Calculated properties

Sc2CO (space group P-6m2), (11-20) surface, 7.5 Å film | DFT-PBE | computed bandgap 0.3 eV
SrAu2O4 (space group I4_1/a), V_Sr^{0} defect, 28 atoms/cell | optB88-vdW | total magnetic moment per cell 2 μ_B | largest atomic spin magnetic moment 0.168 μ_B
(110)-oriented zinc blende silicon carbide surface, 10.8 Å layer with hydrogen surface passivation | DFT-PBE | VBM depth below vacuum 5.1 eV
SnGeSSe (space group R3m), V_Se^{0} defect, 28-atom cell, μ_i = μ_i(pure element) | DFT-PBEsol (remark: doubtful) | defect formation energy 2.2 eV
Hg2SeS (space group P-4m2), neutral Se vacancy, 32-atom cell, from the pure elements | DFT (LDA) | defect formation energy 2.0 eV
Li2MnCoAs2 (space group P-4m2), (001) surface, 18.7 Å film | PW91 (remark: doubtful) | density of states within about 0.2 eV of the Fermi energy 0.623 states/eV per atom | degree of spin polarisation around E_F -30.14 % | largest atomic spin magnetic moment 2.058 μ_B
TaMo3S8 (space group Pmm2), V_S^{0} defect (site 1 of 4), 24 atoms/cell | PBE+D3(BJ) | density of states within about 0.4 eV of the Fermi energy 0.322 states/eV per atom
chromium niobate (CrNbO4) (space group I-4m2) | DFT-PBEsol | density of states within about 0.4 eV of the Fermi energy 0.189 states/eV per atom | degree of spin polarisation around E_F 80.07 % | largest atomic spin magnetic moment 2.712 μ_B
(11-20)-oriented CoCuSn2 surface (space group P-3m1), 7.9 Å slab | DFT-PBEsol | surface energy per unit area 1.3 J/m2
α-tin selenide (space group Pnma), freestanding sheet, 2 ML | HSE06@PBE | VBM depth below vacuum 4.6 eV [expt.: SnSe (orthorhombic (GeS-type, Pnma)): ionisation energy 4.92 eV ((100) face, XPS secondary cut-off)]
RbNiCl3 (space group P63/mmc), neutral Ni vacancy, 30-atom cell | DFT-PBEsol | avg. 1NN radial relaxation around the defect (+ outward, − inward) 0.207 angstrom | largest displacement of a host atom 0.280 angstrom
Cs2PdPt2Se4 (space group Fmmm) | rev-vdW-DF2 | computed bandgap 0.7 eV
(11-20)-oriented InAlAsSb surface (space group R3m), 8.8 Å slab | HSE03 | VBM depth below vacuum 5.2 eV
Ba2OI2 (space group Ibam) | PBE+D3 | average volume per atom 35 Å³ per atom
Sc4InN5 (space group Immm) | DFT-r2SCAN | E_form -1.7 eV atom⁻¹
WTiC2 (space group P-6m2), Ti_i^{0} defect, 32-atom cell, μ_i = μ_i(pure element) | DFT-r2SCAN | defect formation energy 2.7 eV
zinc blende SnGe | DFT-PBE | average volume per atom 30 Å³ per atom
Nb2CP (space group P63/mmc), Br substituting for P, 1 in 8 | DFT-PBEsol | density of states within about 0.4 eV of the Fermi energy 0.386 states/eV per atom
(010)-oriented Rb2K3Cl5 surface (space group C2/m), 5.3 Å slab | PBE0@PBE | VBM depth below vacuum 7.0 eV
(0001)-oriented β-silicon nitride surface, 5.8 Å slab | PBE+D3(BJ) | VBM depth below vacuum 6.3 eV
Pb2Si4C3Ge3 (space group Cm) | PET-OMat-S (machine-learned potential) | E_form 0.4 eV atom⁻¹
(010)-oriented RbKCu2O4 surface (space group Amm2), 4.7 Å slab | PW91 | electron affinity (EA) 2.1 eV
(11-20)-oriented HgZn2Te3 surface (space group P3m1), 6.6 Å slab | DFT-PBEsol | average nearest-neighbor distance 2.624 angstrom | film thickness measured between the outermost atomic centers 5.080 angstrom | minimum nearest-neighbour distance 2.576 angstrom
SnCu, thin (10-10)-oriented layer, ca. 11 Å thick, outermost tin exchanged for platinum | DFT (LDA) | average nearest-neighbor distance 2.456 angstrom | thickness t measured between outermost atomic centres 7.436 angstrom | d_NN between a substituted site and the rest of the film 2.548 angstrom
(11-20)-oriented InAl2N2As surface (space group P3m1), 8.7 Å slab | DFT-PBE | workfunction 4.3 eV
(11-20)-oriented BaHfSbBi surface (space group R3m), 4.4 Å slab | DFT-PBE | electron affinity (EA) 3.2 eV
B1 lead telluride, V_Pb^{0} defect, 32 atoms/cell | DFT-PBE | avg. 1NN radial relaxation around the defect (+ outward, − inward) 0.027 angstrom | largest displacement of a host atom 0.042 angstrom
InGaAlAs3 (space group P3m1) | DFT-PBEsol | a-axis length 4.114 angstrom | c-axis lattice parameter 10.08 angstrom
FePt2Ni (space group Pmmm) | DFT-PBEsol | a-axis length 2.680 angstrom | unit-cell parameter b 3.632 angstrom | c-axis lattice parameter 5.388 angstrom | ρ 15.98 g/cm^3 | average nearest-neighbor distance 2.626 angstrom | minimum nearest-neighbour distance 2.623 angstrom [expt.: FePt2Ni (ferronickelplatinum, P4/mmm): density 15.39 g/cm³]
Ti2TaPd3Si3 (space group Amm2) | DFT-r2SCAN | ρ 8.448 g/cm^3 | average nearest-neighbor distance 2.499 angstrom | a-axis length 3.749 angstrom | unit-cell parameter b 11.07 angstrom | c-axis lattice parameter 6.440 angstrom | avg. distance from Si to its 9 NNs 2.585 angstrom
ZnPbCl6, freestanding sheet | DFT-PBEsol | conduction-band effective mass 1.43 m_0
AgInTe2 (space group I-42d) | HSE06@PBE | computed minimum vertical band gap 0.855 eV [expt.: smallest direct gap 1.12 eV (300 K, absorption)]